Computed values

Calculations on CdZnSeTe [Cc, monoclinic] with DFT (r2SCAN) yield a calculated smallest direct gap of 1.289 eV.

With hybrid DFT (HSE06), we obtain for the (11-20) surface of K5AuP2 [R-3m] (8.3 Å film) a calculated smallest direct gap of 0.270 eV.

Calculations on a slab model of the (100) surface of AgZn2GaS4 (approximately 11 Å in thickness, {110}-oriented in the parent tetragonal frame, tellurium in place of the outermost sulfur) with DFT (r2SCAN) yield a calculated smallest direct gap of 1.394 eV.

Calculations on Ca2ScBiO6 [P21/c, monoclinic] with DFT (LDA) yield a calculated smallest direct gap of 2.495 eV.

Calculations on the (001) surface plane of HfAs [Cmcm, orthorhombic] (4.4 Å slab) with hybrid DFT (HSE06) (remark: doubtful) yield a calculated smallest direct gap of 0.773 eV.

With HSEsol+SOC, we obtain for the (110) surface of CaCuAs [I41md] (5.8 Å film) a calculated smallest direct gap of 1.133 eV.

With PBEsol+D3(BJ), we obtain for a two-dimensional (2D) nanosheet of LiO2Cl [P42/ncm, tetragonal] (layer number N = 1) a calculated smallest direct gap of 3.797 eV.

With hybrid DFT (HSE06), we obtain for the (110) surface plane of BaZrF6 [Cmme, orthorhombic] (6.3 Å slab) a calculated smallest direct gap of 8.513 eV.

With hybrid DFT (HSE06), we obtain for a two-dimensional (2D) nanosheet of MoTe2 [P-6m2, hexagonal] (2 monolayers) a calculated smallest direct gap of 1.452 eV and a hole mass (harmonic mean over directions) of 0.558 m_e. In experiments on bulk MoTe2 (P63/mmc), the smallest direct gap is 1.03 eV (room-temperature photoluminescence).